| Crystal | Symmetry | Functional | Result | lab value |
|---|---|---|---|---|
| lithium gadolinium tetrafluoride (LiGdF4) | I41/a, No. 88 | r²SCAN+D3 | bulk modulus 86 GPa | bulk modulus = 76 GPa (Birch-Murnaghan fit) |
| inverse Heusler GaCoFe2 | - | vdW-DF3-opt2 | lattice constant a 5.677 Å | - |
| hawleyite (cadmium monosulfide) | - | r²SCANh | Debye temperature 220 K | CdS (hexagonal, P63mc): Debye temperature = 215 K |
| Cu2Mg | Fd-3m, No. 227 | BLYP | volume 15.1 Å³/atom | volume = 14.42 Å³/atom (diffraction) |